DFT results

LDA run on trigonal Hf2TiC2N (P3m1) finished: computed band gap = 0.00 eV
rev-vdW-DF2 run on orthorhombic WO2F2 (Pmc2_1), (100) in-plane biaxial strain of +2% finished: computed band gap = 2.48 eV
PBE run on cubic PtV6Si (Pm-3), (001) in-plane biaxial strain of -0.75% finished: computed band gap = 0.00 eV
LDA run on Chevrel phase Mo6LuS8 finished: computed band gap = 0.00 eV; vs lab value: band gap 0 eV (PbMo6S8 type, a metal, no gap)
GW (G0W0@PBE) run on AlN, -0.75% uniaxial deformation along [11-20] finished: computed band gap = 5.84 eV; vs lab value: unstrained AlN (adamantine, P63mc): band gap 6.2 eV (300 K)
HSE03 run on 1T-SnSe2 finished: computed band gap = 0.81 eV; vs lab value: band gap 1.0 eV (1T layered hexagonal (trigonal), optical absorption)
PBE run on SnMgS2, 2D sheet, uniaxial strain of +4% parallel to the shortest primitive vector finished: computed band gap = 1.45 eV
PBE run on monoclinic KO3Cl, [100], [010] shear strain component = +1.5% finished: computed band gap = 5.54 eV; vs lab value: unstrained KO3Cl (P21/m): band gap 8.0 eV (reflection and photoemission yield spectra)
PBEsol run on monoclinic Cd6Se5Te (Cm), (010) in-plane biaxial strain of +2.25% (remark: doubtful: the gap is so narrow that the bands may be crossed or inverted) finished: computed band gap = 0.07 eV
SCAN run on ordered W0.5Mo0.5S2, 2D sheet, +1.5% uniaxial strain along the shortest lattice vector, other dimensions fixed finished: computed band gap = 1.61 eV
PBE run on ZrTaNb2N4 (P3m1), +2.4% biaxial strain in the (0001) plane, other dimensions held finished: computed band gap = 0.00 eV
PBE0 run on zinc-blende AlP (F-43m), (110) in-plane biaxial strain of +1.6% finished: computed band gap = 3.01 eV; vs lab value: unstrained AlP (F-43m): band gap 2.45 eV (300 K, indirect absorption edge)
PBE run on Cs2AgSbI6 (P4/mmm), -0.75% uniaxial strain along [110] finished: computed band gap = 0.00 eV
PBEsol run on MnFePd6 (Fm-3m), +3% biaxial strain in the (001) plane finished: computed band gap = 0.00 eV
MS2 run on hexagonal Al3LuC3 (P6_3/mmc) (remark: doubtful: the gap is so narrow that the bands may be crossed or inverted) finished: computed band gap = 0.14 eV
HSEsol run on Li4MnCo3O8 (R-3m) finished: computed band gap = 0.00 eV